DFT results

TiFe15Al4 (space group P4/mmm) was studied in GGA-PBE, where its lattice parameter a equals 3.601 angstrom and its c-axis length equals 18.82 angstrom.
AsNbO4 (space group Pmn21) was studied in GGA-PBE, where its electron effective mass equals 1.70 m_e.
Within r²SCAN, CrNbO₄ (space group #63) (remark: not the ground state) is found to have a density ρ of 4.605 g cm⁻³, a mean nearest-neighbor separation of 1.865 angstrom, a lattice parameter a of 5.712 angstrom, a b lattice parameter of 8.730 angstrom, a c-axis length of 6.042 angstrom and an avg. NN distance at the Nb site (4 neighbors) of 1.861 angstrom.
SrFeCO₂ (space group #123) (-3% uniaxial strain parallel to [001]) was studied in GGA-PBEsol, where its mean ε_trans equals 0.555 %.
Hf₂TiC₂N (space group #107) was studied in PET-MAD-S 1.6 (machine-learned potential), where its cell volume per atom equals 12 A^3/atom.
Within GGA-PBE, Li₂Co₃NbO₈ (space group #166) (-1% uniaxial strain parallel to [11̄00]) is found to have a lattice parameter a of 5.797 angstrom, a c-axis length of 14.06 angstrom, a density ρ of 4.976 g cm⁻³, a mean nearest-neighbor separation of 1.925 angstrom, a smallest first-neighbour distance of cobalt of 1.923 angstrom and a distance from cobalt to the furthest atom in its first coordination sphere of 1.951 angstrom.
FeNi₂O₄ (space group #227) was studied in SevenNet-0 (machine-learned potential), where its cell volume per atom equals 10 A^3/atom.
NaI (space group #225) was studied in LDA, where its cell volume per atom equals 31 A^3/atom. As measured, it has a volume of 33.90 Å³/atom (diffraction).
VTiSi₂ (space group #47) (at the lattice parameters of ZrTiSi₂) was studied in LAK, where its density of states within about 0.2 eV of the Fermi energy equals 0.727 states/eV per atom.
Within GGA-PBE, Al2CS (space group R3m) (-2% biaxial strain in the (0001) plane) is found to have a strain component in the direction normal to (0001) of 0.838 %.
YCuF₂Cl₂ (space group #99) was studied in PBE+D3(BJ), where its cell volume per atom equals 18 A^3/atom.
Si₄Ge₃ (space group #12) was studied in GGA-PBE, where its mean first-shell distance ⟨R⟩ for the Si site equals 2.914 angstrom.
Within WC, a two-dimensional (2D) nanosheet of GeBiSbTe₄ is found to have a theoretical Eg of 0.4 eV.
Within GGA-PBEsol, TaNbC (space group #156) (+3% (112̄0) biaxial strain, out-of-plane dimension fixed) is found to have a mean nearest-neighbor separation of 2.197 angstrom, a smallest first-neighbour distance of tantalum of 2.192 angstrom and a distance from tantalum to the furthest atom in its first coordination sphere of 2.224 angstrom.
Ba₂TiSnO₆ (space group #225) was studied in WC, where its formation enthalpy equals -2.8 eV/atom.
Si₄C₃Ge (space group #6) (+2% (001) biaxial strain, out-of-plane dimension fixed) was studied in r2SCAN+D3(BJ)-ATM, where its density of states within about 0.2 eV of the Fermi energy equals 0.100 states/eV per atom.